{"formula": "Bi3Sb", "sg": "Cm", "xc": "DFT-PBE", "shortest distance between two atoms [Å]": 3.029}
{"formula": "PbI2", "sg": "Cmce", "case": "free-standing 2D crystal, 4 ML", "xc": "DFT (LDA)", "hole mass (harmonic mean over directions) [m_e]": 0.946}
{"formula": "AuBeSb", "sg": "Cmc2_1", "xc": "revPBE", "density of states within about 0.4 eV of the Fermi level [states/eV per atom]": 0.147}
{"formula": "Zr2NbN3", "sg": "Immm", "case": "(010) surface, 6.8 Å film", "xc": "DFT-PBE", "work function [eV]": 2.46}
{"formula": "Re3N", "sg": "P-6m2", "case": "(11-20) surface, 8.4 Å film", "xc": "DFT-PBEsol", "density of states within about 0.2 eV of the Fermi level [states/eV per atom]": 0.659}
{"formula": "ordered Hf0.25Zr0.5Ti0.25SO", "sg": "C2", "xc": "DFT-PBE", "remark": "doubtful: it includes the strain energy of another functional's geometry", "formation energy [eV/atom]": -2.15}
{"formula": "SrCaScVO6", "sg": "I-4", "xc": "PW91", "highest zone-centre vibration of the computed cell [cm⁻¹]": 778.2}
{"formula": "MnNi3", "case": "thin (111)-oriented layer, ~8 Å thick, outermost Ni replaced by Pt", "xc": "DFT-PBEsol", "work function [eV]": 5.46}
{"formula": "Ba2PbTiO6", "sg": "Cm", "case": "O_i^{0} defect, pure-element reservoirs, 30-atom supercell", "xc": "SevenNet-0 (machine-learned potential)", "formation energy [eV]": 0.84}
{"formula": "MnP-type PtGe", "xc": "DFT (LDA)", "density of states within about 0.2 eV of the Fermi level [states/eV per atom]": 0.262}
{"formula": "ordered GaP0.5As0.5", "sg": "P3m1", "case": "S_P defect, 1/9 substitution", "xc": "DFT-PBE", "lattice constant a [Å]": 3.996, "lattice constant c [Å]": 6.515, "mean distance from the doped site to its 4 nearest neighbours [Å]": 2.510, "change in volume per atom [%]": 1.302}
{"formula": "ordered Sc0.75Al0.25N", "sg": "R-3m", "case": "(11-20) slab, d_slab = 4.7 Å", "xc": "DFT-PBE", "mean distance to the nearest neighbour [Å]": 2.063, "distance between the film's outermost nuclei [Å]": 3.104, "shortest distance between two atoms [Å]": 1.898}
{"formula": "Ga4Al2P3As3", "sg": "P3m1", "case": "Ge substituting for P (site 3 of 3), 1 in 9", "xc": "DFT (r2SCAN)", "substitution energy [eV]": 1.87}
{"formula": "CdI2-type HfS2", "case": "free-standing 2D crystal, 3 ML", "xc": "optB88-vdW", "remark": "doubtful: the cell isn't fully relaxed", "electron affinity [eV]": 5.44}
{"formula": "AgCuCl2", "sg": "P3m1", "case": "(11-20) slab, d_slab = 5.9 Å", "xc": "DFT-PBE", "mean distance to the nearest neighbour [Å]": 2.325, "distance between the film's outermost nuclei [Å]": 4.486, "shortest distance between two atoms [Å]": 2.237}
{"formula": "Nb2CP", "sg": "P63/mmc", "case": "(11-20) surface, 6.5 Å film", "xc": "DFT (r2SCAN)", "computed band gap [eV]": 0.00}
{"formula": "FeCo2", "case": "thin (0001)-oriented layer, film thickness ~12 Å, {111}-oriented with respect to the parent cubic axes", "xc": "RPBE", "work function [eV]": 4.77}
{"formula": "BaCuNiAs2", "sg": "I-4m2", "case": "(100) surface, 4.2 Å film", "xc": "DFT-PBE", "surface energy [J/m2]": 0.59}
{"formula": "BiSbSe2Te", "sg": "R3m", "xc": "PBE+D3(BJ)", "lattice constant a [Å]": 4.171, "lattice constant c [Å]": 28.75, "density [g/cm³]": 7.085, "mean distance to the nearest neighbour [Å]": 2.907, "mean spacing of the layers [Å]": 9.585, "experiment": "a = 4.16, c = 29.41 Å (powder XRD of crushed crystals)"}
{"formula": "Mn3NiTe4", "sg": "P2/m", "xc": "DFT-PBE", "lattice constant a [Å]": 5.753, "lattice constant b [Å]": 4.106, "lattice constant c [Å]": 7.260, "β of the conventional cell [°]": 90.07}
{"formula": "ordered LiAl0.5Ga0.5O2", "sg": "Pc", "xc": "DFT (r2SCAN)", "mean electron effective mass [m_e]": 0.46}
{"formula": "ordered Mg0.25Cd0.5Hg0.25Te", "sg": "Amm2", "xc": "DFT-PBE", "volume [Å³/atom]": 35.9}
{"formula": "CdHg5Se3S3", "sg": "Pm", "xc": "DFT (r2SCAN)", "remark": "doubtful: it includes the strain energy of another functional's geometry", "energy of mixing from CdHg5S6 and CdHg5Se6 in the Pm structure [meV/atom]": 5.094}
{"formula": "beta-Ge3N4", "case": "Va_N^{0} defect (site 2 of 2), N-rich case, periodic cell with 28 atoms", "xc": "DFT-PBE", "formation energy [eV]": 2.30}